According to r2SCAN meta-GGA, KNiHf2F11 in No. 12 has a largest spin moment on one atom of 1.800 μB.
At the SevenNet-l3i5 (machine-learned potential) level, InGa2Bi3 in P3m1 (-1.6% biaxial strain in the (0001) plane) shows a volume of 35 Å³ per atom.
According to GW (G0W0 from PBE), Li2TaNbO6 in No. 83 has a computed smallest direct gap of 3.498 eV.
According to GGA-PBEsol, Nb6PtAl in No. 115 has a volume of 17 Å³ per atom.
At the RPBE level, Co3Cu in No. 187 shows a net magnetic moment of 1.2 μB per atom.
At the r2SCAN+D3(BJ) level, TiSiP2I2 in Pm (at 0.5 GPa) shows a longest distance from Ti to its first shell of neighbours of 2.915 Å and a change in volume of -2.854 %.
According to GGA-PBEsol, aluminum phosphide in No. 166 (on the lattice of GaP) has a shear modulus (Hill average) of 39.67 GPa, a Young's modulus (Hill average) of 103.6 GPa, an elastic constant C11 of 149.0 GPa, an elastic constant C12 of 58.45 GPa and an elastic constant C13 of 49.06 GPa.
According to DFT-LDA, Si2GeO6 in No. 21 (+1% biaxial strain in the (001) plane) (remark: doubtful) has a hole mass (harmonic mean over directions) of 2.696 m_e.
According to GFN1-xTB (tight binding), WMoSe4 in No. 187 (-2.25% uniaxial strain along [0001]) has an energy relative to the unstrained cell of 2.661 meV/atom and a uniaxial stress, positive in tension of -2.103 GPa.
At the GGA-PBE level, MgZnO2 in No. 156 (P3m1 order with 33% unlike pairs) shows a volume of 12 Å³ per atom.
At the GGA-PBE level, Mg2GeSiO6 in No. 146 (+1% biaxial strain in the (0001) plane) shows a hole mass (harmonic mean over directions) of 2.398 m_e.
At the r2SCAN meta-GGA level, Ta2MoC3 in No. 12 (-0.75% uniaxial strain along [001]) shows a lattice constant a of 13.68 Å, a lattice constant b of 3.151 Å, a lattice constant c of 6.216 Å, a density of 12.56 g/cm³, a mean distance to the nearest neighbour of 2.200 Å and a shortest distance from Ta to its first shell of neighbours of 2.187 Å.
According to rigid-ion Morse (force field), Zn4Sn2SiGeO12 in No. 146 has a volume of 10 Å³ per atom.
According to r2SCAN meta-GGA, Al4As3N in No. 215 has a volume of 19 Å³ per atom.
According to r2SCAN meta-GGA, Al2PAs in No. 156 (+0.75% biaxial strain in the (0001) plane) has a lattice constant a of 3.973 Å, a lattice constant c of 19.25 Å, a density of 3.026 g/cm³, a mean distance to the nearest neighbour of 2.404 Å, a shortest distance from Al to its first shell of neighbours of 2.374 Å and a longest distance from Al to its first shell of neighbours of 2.457 Å.
According to GGA-PBEsol, WOS in Cmmm (+1% uniaxial strain along [100]) has a computed band gap of 0.0 eV.
At the MACE-MPA-0 (machine-learned potential) level, ZrZn2In in No. 123 shows a shear modulus (Hill average) of 60.50 GPa, a Young's modulus (Hill average) of 150.1 GPa, an elastic constant C11 of 163.0 GPa, an elastic constant C12 of 70.30 GPa, an elastic constant C13 of 63.22 GPa and an elastic constant C33 of 150.0 GPa.
According to GGA-PBE, CdZnSe2 in No. 156 has a volume of 27 Å³ per atom.
At the WC level, FeHf2NbO8 in Cmm2 shows a net magnetic moment of 0.4 μB per atom.
When Ru (P63/mmc) is measured, the volume is 13.57 Å³/atom (diffraction). At the GGA-PBE level, ruthenium in No. 229 shows a volume of 14 Å³ per atom.
According to GGA-PBE, SnWO5 in No. 31 (+3% uniaxial strain along [100]) has a hole mass (harmonic mean over directions) of 2.480 m_e, an energy relative to the unstrained cell of 8.225 meV/atom and a uniaxial stress, positive in tension of 6.034 GPa.
According to DFT-LDA, ZrCoAuIn in No. 99 has a density of states within about 0.2 eV of the Fermi level of 0.624 states/eV per atom and a mean Fermi velocity of 3.605 10⁵ m/s.
According to r2SCAN meta-GGA, Cr4HfVC4 in No. 12 has a computed band gap of 0.0 eV.
According to GGA-PBE, In5AlSb6 in No. 8 (+1.5% uniaxial strain along [010]) has a volume of 36 Å³ per atom.